At the r²SCAN level, Ba2LaTaO6 in C2/m shows a V/N of 16 Å^3/atom.
At the rVV10 level, Sn2VS4Se2 in Cm (spins antiparallel between neighbouring (010) planes) shows an electronic density of states near the Fermi level (within about 0.4 eV) of 0.421 states/eV per atom, a largest single-site spin moment (m_max) of 0.907 μB and an energy difference E − EFM (reference initialized as FM) of -0.28 meV per V atom.
According to OFR2, Co2Ba3O6 in I4/mmm has an electronic density of states near the Fermi level (within about 0.4 eV) of 0.673 states/eV per atom, a spin polarization near the Fermi level of -59.91 % and a largest single-site spin moment (m_max) of 2.334 μB.
At the r²SCAN level, NiRh2Mo3 in P-6m2 shows an electronic density of states near the Fermi level (within about 0.2 eV) of 0.928 states/eV per atom, a Voigt–Reuss–Hill shear modulus of 76.23 GPa, a VRH-averaged elastic modulus E of 208.8 GPa, an elastic modulus C11 of 347.4 GPa, an elastic modulus C12 of 271.8 GPa and an elastic modulus C13 of 173.4 GPa.
At the mBEEF level, AlCuCo2 in P4/mmm shows a net spin moment of 0.5 μB/atom.
According to r2SCAN+D3(BJ), CS2 in Cmce ((010) plane strained biaxially by +4.5%) has an E_strained − E_unstrained of 2.381 meV per atom and an average in-plane normal stress (+ tensile, − compressive) of 0.291 GPa.
According to r²SCAN, Ni2Fe2Co3Mn in P-4m2 (remark: not the ground state) has a net spin moment of 2.0 μB/atom.
According to rVV10, Mn2GeBr6 in C2/m has an E_form of -1.0 eV atom⁻¹.
At the SOGGA11 level, BaGe2As2 in P4_2mc shows an E_form of -0.5 eV atom⁻¹.
At the r²SCAN level, MoV2O6 in P-31m (remark: doubtful) shows a largest single-site spin moment (m_max) of 1.267 μB.
According to r2SCAN+rVV10, Rb2CuNiCl6 in P-3m1 has a net spin moment of 0.3 μB/atom.
According to PET-OMat-S (machine-learned potential), GaY3Se2 in C2/m has an E_form of -1.4 eV atom⁻¹.
According to r2SCAN+D3(BJ), AuC6F5 in Cmcm (remark: doubtful: two programs disagree under rev-vdW-DF2) has an a of 10.06 angstrom.
At the SCAN+rVV10 level, MoTaSi3C5 in R3m (remark: doubtful: it includes the strain energy of another functional's geometry) shows an E_form of 0.1 eV atom⁻¹.
At the HSE06 level, wurtzite ZnS in P63mc shows a CBM effective mass of 0.20 m₀. Measurements on ZnS (P63mc) find an electron mass of 0.28 m_e (experimental value quoted from Madelung's 1992 compilation).
According to HSE06, GaLaN2 in P3_121 (-2.4% [0001] uniaxial strain) has a strain averaged over the two transverse directions of 0.601 %.
At the r2SCAN+D3(BJ) level, 2H-TaS2 in P63/mmc shows a ⟨dNN⟩ of 2.467 angstrom, an a of 3.321 angstrom and a shortest interatomic distance involving Ta of 2.467 angstrom. Measurements on it find a = 3.316, c = 12.07 Å.
According to r2SCAN+rVV10, TiMgN2 in P3m1 has a theoretical lowest direct bandgap of 2.124 eV.
At the PET-OMat-S (machine-learned potential) level, PuSe2 in P4/nmm shows an E_form of -1.3 eV atom⁻¹.
According to PBEsol, Rb4HfSe4 in I-42m has a V/N of 48 Å^3/atom.
According to PBEsol+DMFT, Pb2FeMoO6 in I4/m has a theoretical energy band gap of 0.0 eV.
According to HSE06@PBE, Zr3HfO8 in P1 has a theoretical energy band gap of 5.9 eV.
At the r²SCAN level, Zn5MgS6 in C222 shows a harmonic average of the effective mass of holes over crystal directions of 0.447 m₀ and a median energy of optical transitions of 6.907 eV.
At the r²SCAN level, AgKCl3 in R-3c ((0001)-plane biaxial strain: +1.6%, cell clamped out of plane) shows a theoretical energy band gap of 0.0 eV.
At the PET-OMat-S+D3(BJ) (machine-learned potential) level, Na3TaF8 in C2/c shows a V/N of 12 Å^3/atom. Measurements on it find a volume of 12.42 Å³/atom (diffraction).
At the r²SCAN level, Cd3MgS2Se2 in R3m shows a θD from elastic constants of 215.3 K.
At the PBEsol level, Ni2Fe2Mn3 in Imm2 (under an applied pressure of 15 GPa) (remark: doubtful) shows a net spin moment of 0.2 μB/atom.
At the SevenNet-0 (machine-learned potential) level, MoMg3N4 in Pmn2_1 ((010) plane strained biaxially by -0.75%) shows an E_strained − E_unstrained of 0.676 meV per atom and an average in-plane normal stress (+ tensile, − compressive) of -1.091 GPa.
At the r²SCAN level, CrVO4-type GaPO4 in Cmcm shows a theoretical energy band gap of 4.1 eV. Experiment gives GaPO4 (P3121) a band gap of 7.1 eV.
At the HSE06 level, GaCrSe3 in P2_1/m (FM) (remark: doubtful: it includes the strain energy of another functional's geometry) shows an E_form of -0.8 eV atom⁻¹.
According to rSCAN, Ni7Sb in Fm-3m has a net spin moment of 0.4 μB/atom.
According to r²SCAN, ZrFeCoGa in F-43m has a V/N of 13 Å^3/atom.